Ge₃Si₃N₈ [Pm, no. 6], -1.6% biaxial strain in the (001) plane by PBE -> mean atomic volume 11.4 Å3/atom
clausthalite (PbSe), -1.6% biaxial strain in the (001) plane by r2SCAN -> mean atomic volume 28.6 Å3/atom; vs observed: unstrained PbSe (Fm-3m): volume 28.71 Å³/atom (diffraction)
Hg₂ZnTe₃ [Imm2, no. 44], +1.5% biaxial strain in the (010) plane by PET-OMAD-S+D3(BJ) (machine-learned potential) -> mean atomic volume 31.5 Å3/atom
zinc-blende InSb [F-43m] by r2SCAN -> mean atomic volume 35.2 Å3/atom; vs observed: volume 33.85 Å³/atom (diffraction)
hcp Au [P6₃/mmc, no. 194] by PET-OMat-S (machine-learned potential) -> mean atomic volume 18.0 Å3/atom; vs observed: volume 17.77 Å³/atom (diffraction)
ZrNb2V3N6 [P3m1], -1% uniaxial strain along [0001] by PET-OMAD-S (machine-learned potential) -> mean atomic volume 9.6 Å3/atom
Mn₃ZnSSe₃ [Pm, no. 6] by PBE -> mean atomic volume 24.4 Å3/atom
BeCl₂ [P3̄m1, no. 164], -1.6% uniaxial strain along [1-100] by PBE+D3(BJ) -> mean atomic volume 17.2 Å3/atom; vs observed: unstrained BeCl2 (Ibam): volume 22.58 Å³/atom (diffraction)
yellow InI₃ by r2SCAN+D3(BJ) -> mean atomic volume 44.0 Å3/atom
LuPt₅ [P6/mmm, no. 191] by PET-OMat-S (machine-learned potential) -> mean atomic volume 18.2 Å3/atom
ZrIr₄Ag [F4̄3m, no. 216] by LDA -> mean atomic volume 15.9 Å3/atom
RuAsSb [Pmn2₁, no. 31] by rev-vdW-DF2 -> mean atomic volume 19.8 Å3/atom
NbW₃S₈ [Imm2, no. 44], -1% biaxial strain in the (010) plane by GFN1-xTB (tight binding) -> mean atomic volume 16.6 Å3/atom
HfTi₂SiO₈ [C2/m, no. 12], -1% biaxial strain in the (001) plane by PBE -> mean atomic volume 10.3 Å3/atom
Li₃As [Fm3̄m, no. 225] by PBE -> mean atomic volume 14.4 Å3/atom; vs observed: Li3As (P63/mmc): volume 16.27 Å³/atom (diffraction)
GeSi₃ [R3m, no. 160], at 2 GPa by PET-OMAD-S (machine-learned potential) -> mean atomic volume 20.1 Å3/atom